First-principles data

1. CuPbRbCl6 in C2, No. 5: r2SCAN+rVV10 calculated band gap 0.36 eV
2. CaAg2P4O12 in P4/nbm: HSE06 calculated band gap 4.59 eV
3. PaBe2K3O6 in P-3m1, No. 164: r2SCAN calculated band gap 3.46 eV
4. Ti9O17 in P-1, No. 2: HSE06 calculated band gap 1.28 eV
5. SnGa4O7 in Pmn2_1, No. 31: HSE06 calculated band gap 3.90 eV
6. ε-V4Ag2O11 in C2/m, No. 12: GW (G0W0@r2SCAN) calculated band gap 1.76 eV [experimental value: V4Ag2O11 (C2/m): band gap = 2.0 eV (nanostructure, diffuse reflectance)]
7. Ag2SiS3 in Cc, No. 9: HSE06 calculated band gap 2.49 eV
8. CoRuS4 in P21/c: HSE06 calculated band gap 0.71 eV
9. VSrKO4 in Pnma, No. 62: HSE06 calculated band gap 5.52 eV
10. NiGeTe in P2_1/c, No. 14: HSE06 calculated band gap 0.00 eV
11. Ir2YO6 in P-31m, No. 162: r2SCAN calculated band gap 0.37 eV
12. coesite (SiO2) in C2/c, No. 15: GW (G0W0@r2SCAN) calculated band gap 9.54 eV [experimental value: SiO2 (quartz, P3121): band gap = 9.0 eV (approximate)]